Formula & Symmetry & Case & lab value & Method & Remark & Result \\
\hline
Cs1 F6 In1 Pb2 & No. 146 & - & - & HSE06@PBE & - & calculated band-gap energy 4.5 eV \\
Fe1 Ga2 Te4 & No. 111 & - & - & r2SCAN & not the ground state; doubtful: it includes the strain energy of another functional's geometry & ΔEf -0.3 eV per atom \\
lanthanum tantalate (LaTaO4) & No. 36 & 6 GPa & LaTaO4 (Cmc21) at ambient pressure: volume 13.61 Å³/atom (diffraction) & PET-OMat-S (machine-learned potential) & - & average volume per atom 13 Å3/atom \\
silver nitrate (AgNO3) & No. 167 & - & - & PBE & - & lowest optical phonon frequency at Γ (imaginary shown as negative) -50.76 cm-1 \\
Al3 C4 Ta2 & No. 194 & +2% strain along the [1-100] axis, no transverse cell relaxation & - & r2SCAN & - & mean NN distance 2.063 Å; shortest Ta nearest-neighbour distance 2.215 Å; distance from Ta to its farthest first-shell neighbor 2.493 Å \\
α-magnesium sulfate & - & +2.4% strain along the [010] axis, no transverse cell relaxation & - & PBEsol & - & mean NN distance 1.571 Å; shortest O nearest-neighbour distance 1.461 Å; distance from O to its farthest first-shell neighbor 1.509 Å \\
Cl2 N2 Ti1 Zr1 & No. 25 & - & - & PBE+D3(BJ) & - & calculated direct gap Eg,dir 1.013 eV \\
Bi1 Ca2 O6 Ta1 & No. 123 & - & - & PBE & - & ρ_calc 6.175 g/cm³; mean NN distance 2.229 Å; length of lattice vector a 4.241 Å; cell parameter along the c axis 8.465 Å; avg. NN distance at the Ca site (12 neighbors) 3.000 Å \\
silica (SiO2) & No. 180 & -2% (0001) biaxial strain & unstrained SiO2 (high-temperature quartz, P6222): a = 5, c = 5.46 Å (high-temperature phase, above 573 C); unstrained SiO2 (β-quartz, P6222): density 2.53 g/cm³ (high-temperature phase) & PBE & - & length of lattice vector a 5.005 Å; cell parameter along the c axis 5.718 Å; ρ_calc 2.413 g/cm³; mean NN distance 1.618 Å; shortest O nearest-neighbour distance 1.618 Å; distance from O to its farthest first-shell neighbor 1.618 Å \\
Al1 B2 Cr2 & No. 65 & +1% (100) biaxial strain & - & PBEsol & - & D(E) averaged from about 0.2 eV below to about 0.2 eV above EF 0.494 states/eV per atom; E_strained − E_unstrained 2.940 meV per atom; average in-plane normal stress (+ tensile, − compressive) 5.072 GPa \\
Ba1 Cd2 P2 & No. 164 & - & - & PBE+D3(BJ) & - & average volume per atom 25 Å3/atom \\
Ba2 O6 Sc1 Ta1 & No. 25 & uniaxially strained by -1.5% along [100] & unstrained Ba2 O6 Sc1 Ta1 (Fm-3m): band gap 4.66 eV (powder, diffuse reflectance) & B3LYP & - & calculated direct gap Eg,dir 3.290 eV \\
Al1 N2 Sc1 & No. 156 & 15 GPa & - & r2SCAN & - & average volume per atom 11 Å3/atom \\
TaGe & I41md & - & - & PBEsol & - & ρ_calc 12.03 g/cm³; mean NN distance 2.599 Å; length of lattice vector a 3.440 Å; cell parameter along the c axis 11.84 Å; avg. NN distance at the Ge site (6 neighbors) 2.622 Å \\
face-centered cubic ruthenium & - & - & Ru (P63/mmc): volume 13.57 Å³/atom (diffraction) & PBE & - & average volume per atom 14 Å3/atom \\
beta-tin Si & I41/amd & - & Si (diamond, Fd-3m): highest zone-centre phonon 15.56 THz, or 519 cm⁻¹ (Raman spectroscopy) & SCAN & without LO-TO splitting & highest-frequency Γ mode without LO–TO splitting 342 cm-1 \\